Simulation summary

Fe2AlGaGe2 (P4mm)
functional: SCAN
calculated electronic band gap: 0.00 eV

Rb2CuAuC4 (Pmmm)
functional: evGW@r2SCAN
calculated electronic band gap: 3.86 eV

Cu2HfBr6 (R-3)
functional: HSE06
calculated electronic band gap: 2.70 eV

CaTi2O5 (C2)
functional: PBEsol
calculated electronic band gap: 2.14 eV

Ga4AlAs5 (I-4m2)
functional: r2SCAN
calculated electronic band gap: 1.22 eV
experiment: Al0.2Ga0.8As (alloy, F-43m): band gap 1.76 eV (film, low temperature, -400 mV bias, photocurrent onset)

α-quartz SiO2 (P3221), at 4.5 GPa
functional: M06-SX
calculated electronic band gap: 8.68 eV
experiment: SiO2 (quartz, P3121) at ambient pressure: band gap 9.0 eV (approximate)

Ba2BeN2 (I4/mmm), +1.5% uniaxial strain along [100]
functional: evGW0@r2SCAN
calculated electronic band gap: 1.59 eV

MgZnSe2 (R-3m), -1.2% biaxial strain in the (10-10) plane
functional: PBEsol
calculated electronic band gap: 0.25 eV

Sc2AgIn (Fm-3m)
functional: HISS
calculated electronic band gap: 0.00 eV

HfW (Fd-3m)
functional: HISS+SOC
calculated electronic band gap: 0.00 eV

CuScS2 (I-42d), on the lattice of CuInS2
functional: HSE06
calculated electronic band gap: 2.26 eV
experiment: unstrained CuScS2 (P3m1): band gap 2.05 eV (powder, diffuse reflection spectroscopy)

BeZn3S4 (I-42m)
functional: r2SCAN+D3(BJ)
calculated electronic band gap: 3.37 eV

MgCd2WO6 (R3), +1.5% shear strain between [0001] and [11-20]
functional: AM05
calculated electronic band gap: 2.41 eV

PdPt3S4 (Fmmm)
functional: PBEsol
remark: doubtful: the gap is so narrow that the bands may be crossed or inverted
calculated electronic band gap: 0.14 eV

SnSi6C (Pm), -0.75% biaxial strain in the (100) plane
functional: HSE06
calculated electronic band gap: 0.00 eV

BaFe2C2 (I4/mmm), +1.5% biaxial strain in the (001) plane
functional: MN12-SX
calculated electronic band gap: 0.00 eV

Sn5Se3Te2 (Immm), on the lattice of Pb5Se3Te2
functional: r2SCAN+rVV10
calculated electronic band gap: 0.00 eV

LaEr2In (P4/mmm)
functional: r2SCAN+SOC
calculated electronic band gap: 0.00 eV

In2CuGa3O6 (C2/m), +3% biaxial strain in the (001) plane
functional: N12
calculated electronic band gap: 0.00 eV

Ag2ZnSiTe4 (I-4)
functional: PBEsol+SOC
calculated electronic band gap: 0.36 eV

ST12 Ge, +3% biaxial strain in the (001) plane
functional: HSE06
calculated electronic band gap: 0.51 eV

MgSO4 (Pmn21)
functional: LDA
calculated electronic band gap: 5.90 eV

Sn3Se4Te2 (C2/m)
functional: HSE06+D3(BJ)
calculated electronic band gap: 0.00 eV

Ta3Au2 (I4/mmm)
functional: optB88-vdW
calculated electronic band gap: 0.00 eV

SrScSn (P4/nmm)
functional: HSEsol
calculated electronic band gap: 0.00 eV

Zn3CdSSe2Te (P1), +0.8% uniaxial strain along [001]
functional: HSE06
calculated electronic band gap: 1.98 eV

tetragonal double perovskite Sr2GaSbO6
functional: DSH+SOC
calculated electronic band gap: 4.65 eV
experiment: band gap 3.52 eV (powder, 295 K, diffuse reflectance)

MgBePb2P2As2 (P1)
functional: LDA
calculated electronic band gap: 0.00 eV

Nb2BC (Amm2)
functional: PBEsol
calculated electronic band gap: 0.00 eV

YHfCu4 (P4/mmm)
functional: mBEEF
calculated electronic band gap: 0.00 eV

H3SBr (R3m), -1.5% uniaxial strain along [1-100]
functional: rVV10
calculated electronic band gap: 4.15 eV

In3Ga5N8 (P3m1)
functional: N12-SX
calculated electronic band gap: 1.62 eV